Calculated properties

- K2 O6 S2 (space group P321): r2SCAN shifted to the HSE06 gap long-wavelength refractive index 1.55, high-frequency dielectric constant 2.40, refractive index n (λ = 589 nm) 1.56, double refraction at long wavelengths 0.011, Δn at 589 nm 0.017, Abbe's number 57; vs expt.: refractive index 1.455 (trigonal)
- Ge2 Mn1 S6 Sr1 (space group C2/c): r2SCAN+rVV10 shifted to the HSE06 gap long-wavelength refractive index 2.35, high-frequency dielectric constant 5.52, refractive index n (λ = 589 nm) 2.52, double refraction at long wavelengths 0.081, Δn at 589 nm 0.113, Abbe's number 8.1
- C26H48Cl2P2Pd (space group P1): r2SCAN+rVV10 shifted to the HSE06 gap long-wavelength refractive index 1.71, high-frequency dielectric constant 2.91, refractive index n (λ = 589 nm) 1.73, double refraction at long wavelengths 0.068, Δn at 589 nm 0.081, Abbe's number 38
- AuPSe (space group Pca21): r2SCAN+rVV10 shifted to the HSE06 gap long-wavelength refractive index 3.91, high-frequency dielectric constant 15.3, refractive index n (λ = 589 nm) 5.21, double refraction at long wavelengths 1.234, Δn at 589 nm 2.653, photon energy at which the direct absorption coefficient reaches 1 μm⁻¹ 1.15 eV
- Fr2 O6 P2 Ra1 (space group R-3m): r2SCAN shifted to the HSE06 gap long-wavelength refractive index 1.72, high-frequency dielectric constant 2.97, refractive index n (λ = 589 nm) 1.74, double refraction at long wavelengths 0.003, Δn at 589 nm 0.002, Abbe's number 54
- Fe2Mo3O12 (space group P-1): r2SCAN+U shifted to the HSE06 gap long-wavelength refractive index 2.08, high-frequency dielectric constant 4.31, refractive index n (λ = 589 nm) 2.16, double refraction at long wavelengths 0.065, Δn at 589 nm 0.072, Abbe's number 17
- O6 Rh1 Sr3 Tl1 (space group R-3c): r2SCAN shifted to the HSE06 gap long-wavelength refractive index 2.25, high-frequency dielectric constant 5.08, refractive index n (λ = 589 nm) 2.42, double refraction at long wavelengths 0.366, Δn at 589 nm 0.554, photon energy at which the direct absorption coefficient reaches 1 μm⁻¹ 2.71 eV
- Br4 I2 Rb2 Ta1 (space group Fmmm): r2SCAN+rVV10 shifted to the HSE06 gap long-wavelength refractive index 2.01, high-frequency dielectric constant 4.05, refractive index n (λ = 589 nm) 2.12, double refraction at long wavelengths 0.094, Δn at 589 nm 0.128, photon energy at which the direct absorption coefficient reaches 1 μm⁻¹ 1.63 eV
- Au1 Ba2 O4 Sc1 (space group P4/mmm): r2SCAN shifted to the HSE06 gap long-wavelength refractive index 2.10, high-frequency dielectric constant 4.40, refractive index n (λ = 589 nm) 2.17, double refraction at long wavelengths 0.096, Δn at 589 nm 0.124, Abbe's number 19
- C₁₂H₁₇NO₃S (space group P-1): r2SCAN+rVV10 shifted to the HSE06 gap long-wavelength refractive index 1.68, high-frequency dielectric constant 2.82, refractive index n (λ = 589 nm) 1.71, double refraction at long wavelengths 0.219, Δn at 589 nm 0.241, Abbe's number 35
- Ra2 S6 U1 (space group P4₂/nmc): r2SCAN+rVV10 shifted to the HSE06 gap long-wavelength refractive index 2.32, high-frequency dielectric constant 5.39, refractive index n (λ = 589 nm) 2.50, double refraction at long wavelengths 0.142, Δn at 589 nm 0.275, photon energy at which the direct absorption coefficient reaches 1 μm⁻¹ 2.39 eV
- Cl6 Pb1 Zr1 (space group C2/m): r2SCAN shifted to the HSE06 gap + spin-orbit coupling long-wavelength refractive index 2.00, high-frequency dielectric constant 4.02, refractive index n (λ = 589 nm) 2.08, double refraction at long wavelengths 0.162, Δn at 589 nm 0.204, Abbe's number 16
- CsRbSiSe3 (space group C2/m): r2SCAN+rVV10 shifted to the HSE06 gap long-wavelength refractive index 2.02, high-frequency dielectric constant 4.09, refractive index n (λ = 589 nm) 2.10, double refraction at long wavelengths 0.120, Δn at 589 nm 0.145, Abbe's number 17
- LaTaO4 (space group P2/c): r2SCAN shifted to the HSE06 gap long-wavelength refractive index 2.04, high-frequency dielectric constant 4.14, refractive index n (λ = 589 nm) 2.07, double refraction at long wavelengths 0.122, Δn at 589 nm 0.134, Abbe's number 41; vs expt.: LaTaO4 (monoclinic P21/c): electronic permittivity 4.63 (ceramic, 300 K, infrared reflectivity fit)
- Cd2 Cl6 Ge1 (space group P-31m): r2SCAN+rVV10 shifted to the HSE06 gap long-wavelength refractive index 1.98, high-frequency dielectric constant 3.92, refractive index n (λ = 589 nm) 2.04, double refraction at long wavelengths 0.068, Δn at 589 nm 0.075, Abbe's number 24
- Bi2 Cs2 In1 Na1 (space group Ibam): r2SCAN shifted to the HSE06 gap + spin-orbit coupling long-wavelength refractive index 3.37, high-frequency dielectric constant 11.4, refractive index n (λ = 589 nm) 3.14, double refraction at long wavelengths 0.559, Δn at 589 nm 0.402, photon energy at which the direct absorption coefficient reaches 1 μm⁻¹ 0.56 eV
- Al2(AsO4)(OH)3 (space group C2/m): r2SCAN shifted to the HSE06 gap long-wavelength refractive index 1.59, high-frequency dielectric constant 2.52, refractive index n (λ = 589 nm) 1.60, double refraction at long wavelengths 0.009, Δn at 589 nm 0.009, Abbe's number 71
- Cl1 Cs2 I3 Sn1 (space group Immm): r2SCAN+rVV10 shifted to the HSE06 gap long-wavelength refractive index 2.22, high-frequency dielectric constant 4.94, refractive index n (λ = 589 nm) 2.24, double refraction at long wavelengths 0.516, Δn at 589 nm 0.326, photon energy at which the direct absorption coefficient reaches 1 μm⁻¹ 1.37 eV
- Cl2 H1 Rb1 (space group R-3m): r2SCAN+rVV10 shifted to the HSE06 gap long-wavelength refractive index 1.48, high-frequency dielectric constant 2.19, refractive index n (λ = 589 nm) 1.49, double refraction at long wavelengths 0.159, Δn at 589 nm 0.170, Abbe's number 47
- C₁₂H₁₄MoO₃Si (space group P-1): r2SCAN+rVV10 shifted to the HSE06 gap long-wavelength refractive index 1.88, high-frequency dielectric constant 3.53, refractive index n (λ = 589 nm) 1.96, double refraction at long wavelengths 0.096, Δn at 589 nm 0.154, Abbe's number 14
- YPaGe2O8 (space group I-4m2): r2SCAN shifted to the HSE06 gap + spin-orbit coupling long-wavelength refractive index 1.92, high-frequency dielectric constant 3.68, refractive index n (λ = 589 nm) 1.96, double refraction at long wavelengths 0.080, Δn at 589 nm 0.086, Abbe's number 34
- Cl3 Er1 (space group C2/m): r2SCAN+rVV10 shifted to the HSE06 gap long-wavelength refractive index 1.74, high-frequency dielectric constant 3.01, refractive index n (λ = 589 nm) 1.76, double refraction at long wavelengths 0.028, Δn at 589 nm 0.030, Abbe's number 40
- Cs2 Ir1 K1 O6 (space group Fm-3m): r2SCAN shifted to the HSE06 gap long-wavelength refractive index 2.47, high-frequency dielectric constant 6.10, refractive index n (λ = 589 nm) 3.29, photon energy at which the direct absorption coefficient reaches 1 μm⁻¹ 1.80 eV, calculated absorption onset relative to the band gap 0.26 eV, photon energy at which the direct absorption coefficient reaches 10 μm⁻¹ 2.09 eV
- Bi1 K2 Rb4 Sb1 (space group P-6m2): r2SCAN+rVV10 shifted to the HSE06 gap long-wavelength refractive index 2.65, high-frequency dielectric constant 7.02, refractive index n (λ = 589 nm) 2.70, double refraction at long wavelengths 0.154, Δn at 589 nm 0.180, photon energy at which the direct absorption coefficient reaches 1 μm⁻¹ 0.80 eV